Computed values

Li4Mn3CoO8 [P2]
functional: PBE+U
average volume per atom: 9.2 Å3/atom

orthorhombic ordered Hf0.5Ti0.5VO4 [C222], -0.5% biaxial strain in the (010) plane
functional: PBEsol
average volume per atom: 11.5 Å3/atom

In2GeGa2Te5 [R3m]
functional: PBEsol
average volume per atom: 26.6 Å3/atom

tetragonal Nb6PtPd [P4/mmm]
functional: PBEsol
average volume per atom: 16.8 Å3/atom

Sc2O3 [R-3c], at 15 GPa
functional: LDA
average volume per atom: 10.5 Å3/atom
experiment: Sc2O3 (Ia-3) at ambient pressure: volume 11.92 Å³/atom (diffraction)

Li2TaNbO6 [R-3], at 2 GPa
functional: PET-OMat-S+D3(BJ) (machine-learned potential)
average volume per atom: 10.6 Å3/atom

triclinic Re2O4Cl5 [P1], +0.75% biaxial strain in the (001) plane
functional: rev-vdW-DF2
remark: doubtful: the cell isn't fully relaxed
average volume per atom: 22.0 Å3/atom
experiment: unstrained Re2O4Cl5 (P1): volume 22.82 Å³/atom (diffraction)

trigonal ordered AlAs0.5Sb0.5 [P3m1]
functional: PBEsol+D3
average volume per atom: 25.9 Å3/atom

CrS3 [Ama2]
functional: PBE+rVV10L
average volume per atom: 24.9 Å3/atom

rhombohedral Li4Ag2ZnGe [R3m], -0.75% uniaxial strain along [0001]
functional: PBEsol
average volume per atom: 14.7 Å3/atom

orthorhombic ordered YMg1.5Zn2.5 [Amm2]
functional: optB88-vdW
average volume per atom: 20.1 Å3/atom

tetragonal Mn4NiSb2 [I4/mcm]
functional: PBE
average volume per atom: 16.8 Å3/atom

SnGeSi2O8 [Pm], -2% biaxial strain in the (001) plane
functional: MACE-MPA-0 (machine-learned potential)
average volume per atom: 9.4 Å3/atom

Pb4HgSnSe6 [P-3m1]
functional: PBE
average volume per atom: 28.6 Å3/atom

monoclinic BiVTe4 [P2/m], -1.2% biaxial strain in the (001) plane
functional: PET-OMat-S (machine-learned potential)
remark: doubtful: it relaxed to a cell whose proportions differ from the given one's by over 8%
average volume per atom: 30.6 Å3/atom

orthorhombic NbTiSi4 [F222], at 2.5 GPa
functional: MACE-MPA-0 (machine-learned potential)
average volume per atom: 14.3 Å3/atom